Computed values

According to HSE06 hybrid DFT, a (110) film of Ti3Te4 (about 7 Å thick, with S for the outermost Te) (remark: doubtful) has an E_vac − E_VBM of 4.91 eV. According to GGA-PBEsol, NiPd5Si3 (Amm2) has a calculated VBM–CBM gap of 0.00 eV. At the GGA-PBEsol level, the CuK2O2 (100) surface (I4/mmm, No. 139) (7.7-Å-thick slab) shows a WF of 2.93 eV. At the r2SCAN meta-GGA level, Cd substituting for Zn in La2PdZnO6 (R-3) (1 in 4) shows a lattice parameter a of 5.721 Å, a unit-cell edge length c of 13.41 Å, an average bond length at the dopant site (6 nearest neighbors) of 2.190 Å and a volume change per atom of 2.314 %. According to GGA-PBEsol, Sr2P2O7 (C2/m) has a directionally averaged hole effective mass (harmonic mean) of 2.675 mₑ, a Voigt–Reuss–Hill shear modulus of 25.50 GPa, an E_VRH of 69.29 GPa, a Poisson's ratio νH in the Hill approximation of 0.359, a longitudinal wave velocity of the polycrystalline aggregate of 5.674 km s⁻¹ and a polycrystalline shear wave velocity of 2.664 km s⁻¹. According to r2SCAN+rVV10, the NiHfGe (110) surface (F-43m, No. 216) (8.2-Å-thick slab) has an E_vac − E_VBM of 4.23 eV. At the GW (G₀W₀@r2SCAN) level, Ir substituting for Ti in LiNbO3-type MgTiO3 (R3c) (12.5% Ir) (remark: doubtful) shows a calculated widest gap in the density of states around EF of 2.007 eV. Experiment gives undoped MgTiO3 (R-3) a band gap of 3.7 eV (298 K). At the GAM level, a Ta substitutional on Sc in AlIrSc2 (Fm-3m, No. 225) (1 of 16 replaced) (remark: doubtful: it includes the strain energy of another functional's geometry) shows a substitutional energy of 1.09 eV. According to DFT-LDA, Au3RhMn4Sb4 (P-43m, No. 215) has a net magnetic moment μ of 1.49 μ_B/atom. At the MACE-MPA-0 (machine-learned potential) level, α-quartz germanium dioxide (P3221, No. 154) shows a Voigt–Reuss–Hill shear modulus of 25.97 GPa, an E_VRH of 64.37 GPa, an elastic stiffness constant C11 of 62.56 GPa, an elastic stiffness constant C12 of 23.10 GPa, an elastic stiffness constant C13 of 26.73 GPa and an elastic stiffness constant C33 of 102.5 GPa. Experimentally, it has a C11 of 68.1 GPa (single crystal, Brillouin scattering), a C12 of 22 GPa (single crystal, Brillouin scattering), a C13 of 32 GPa (single crystal, Brillouin scattering) and a C33 of 118 GPa (single crystal, Brillouin scattering). Experimentally, GeO2 (amorphous, vitreous) has a shear modulus of 18.1 GPa (298 K) and a Young's modulus of 43.3 GPa (298 K). According to HSE06 hybrid DFT, Zr2Sc2Se3S3 (Pm, No. 6) has a calculated VBM–CBM gap of 0.00 eV. According to GGA-PBEsol, a neutral Fe-on-Co antisite defect (next to 4 B, 3 Co, 5 Fe and 3 Ni) in NiCo4Fe3B4 (Cmm2, No. 35) (36-atom supercell, elemental reference states) has an E_form of -0.11 eV.